DFT results

rigid-ion Morse (force field) gives strontium orthostannate (P42/ncm) (under biaxial strain of +2.4% in the (001) plane) (remark: doubtful) a strain energy per atom of 10.01 meV atom⁻¹ and an average in-plane normal stress (+ tensile, − compressive) of 4.098 GPa. mBEEF predicts that Ga2Al2BAs5 (R3m) (remark: doubtful: it includes the strain energy of another functional's geometry) has a formation enthalpy of -0.3 eV atom⁻¹. PET-OMat-S (machine-learned potential) gives La3Ru2Si3 (C2/m) a formation enthalpy of -0.6 eV atom⁻¹. GGA-PBEsol predicts that BaHfN2O8 (P-3m1) has a volume per atom of 13 Å³/atom. LAK predicts that silver (under biaxial strain of -1.5% in the (111) plane) has a calculated bandgap of 0.0 eV. When unstrained Ag (Fm-3m) is measured, the band gap is 0 eV (a metal, no gap). PET-OMat-S (machine-learned potential) predicts that W3MoCu2Ru10 (P4/mmm) has a formation enthalpy of 0.1 eV atom⁻¹. HSE gives SrAgAsS4 (I-4) a calculated minimum direct energy gap of 3.054 eV. GGA-PBEsol predicts that TaPd (P4/nmm) (+3% biaxial strain in the (001) plane, other dimensions held) has a DOS within ~0.2 eV of EF of 0.577 states/eV per atom, a Fermi-surface average of vF of 4.282 10⁵ m/s, a strain energy per atom of 41.60 meV atom⁻¹ and an average in-plane normal stress (+ tensile, − compressive) of 13.26 GPa. DSH gives Mg2CdI6 (C2/m) (at 2 GPa) a calculated minimum direct energy gap of 4.270 eV. GGA-PBEsol gives InCr4NiSe8 (F-43m) (remark: doubtful) a volume per atom of 20 Å³/atom. r²SCAN predicts that MgLa2CrO6 (R-3) has a DOS within ~0.2 eV of EF of 0.509 states/eV per atom, a spin polarisation near the Fermi level of 100 % and a highest spin moment of any atom of 2.040 μB. HSE gives InGaAl4Sb4P2 (Cm) a calculated bandgap of 0.8 eV.